Computed values

Compound & Symmetry & System & expt. & Method & Remark & Theoretical band gap [eV] \\
\hline
Nb3TeCl7 & P-3m1 & - & - & HSE & - & 1.57 \\
In2GaAlP4 & Pc & - & Al0.25Ga0.25In0.5P (alloy, F-43m): band gap 2.25 eV (disordered alloy, at direct-indirect crossover composition) & DD-RSH-CAM with spin-orbit coupling & - & 2.36 \\
PaS & Fm-3m & - & - & GGA-PBEsol & - & 0.00 \\
Si2B3O4N3 & Cm & start: r²SCAN & - & GW (G0W0 from r2SCAN) & - & 6.65 \\
antimony oxychloride (SbOCl) & C2/m & - & - & HSE & - & 3.55 \\
GdOsH8 & I4mm & - & - & r²SCAN & - & 0.00 \\
Rh4As & Cmmm & - & - & r²SCAN & - & 0.00 \\
MoO3 & R3c & - & MoO3 (Pnma): band gap 2.9 eV & HSE & - & 3.82 \\
Ba2AsI & R-3m & - & - & HSE & - & 1.81 \\
LuCO3(OH) & C2/m & - & - & r2SCAN+D4 & - & 1.95 \\
AgCa2NaAs2 & Pmc2_1 & - & - & HSE & - & 1.03 \\
IrLi3H & P-6m2 & - & - & r²SCAN & - & 0.00 \\
Zr6RuSb2 & P-62m & - & - & r²SCAN & - & 0.00 \\
CuAu-ordered GaInP2 & P-4m2 & - & Ga0.5In0.5P (alloy, F-43m): band gap 1.9 eV (298 K, direct, random alloy (disordered Ga/In)) & an optimally tuned hybrid with spin-orbit coupling & - & 1.79 \\
Hg2BiPbF7 & Cmcm & - & - & HSE & - & 3.47 \\
Al3Th3La2C & P6_3/mcm & - & - & r2SCAN+rVV10 & - & 0.00 \\
LaTlSe2 & P6_3/mmc & - & - & HSE & - & 2.20 \\
zinc azide (Zn(N3)2) & I-42d & - & - & HSE & - & 5.15 \\
NaRbF2 & P4/nmm & - & - & HSE & - & 7.89 \\
PbSr3Se2S2 & I4/mmm & - & - & HSE & - & 2.10 \\
CuC4N3 & P1 & - & - & HSE & - & 3.66 \\
BaLi2GeSe4 & I-42m & - & band gap 2.4 eV (powder) & HSE & - & 2.27 \\
zinc-blende sodium chloride & - & - & NaCl (NaCl structure, Fm-3m): band gap 8.5 eV (approximate value) & HSE & - & 6.29 \\
M-neodymium niobate & - & - & - & HSE & 4f levels left out & 5.29 \\
TiOF & Pmn21 & - & - & r²SCAN & - & 0.43 \\
CdAgBr3 & R3c & - & - & HSE & - & 2.20 \\
thallium cadmium fluoride (TlCdF3) & Pm-3m & - & - & HSE & - & 5.45 \\
Sn3Li & R-3m & - & - & r²SCAN & - & 0.00 \\
SnRa3Se3S & Cmc2_1 & - & - & HSE & - & 2.65 \\
NH4SnCl3 & Pnma & - & - & HSE & - & 3.95 \\
PtLi4H4 & I4/m & - & - & r2SCAN+rVV10 & - & 0.00 \\
lead squarate (PbC4O4) & P4/mmm & - & - & r²SCAN & - & 1.33 \\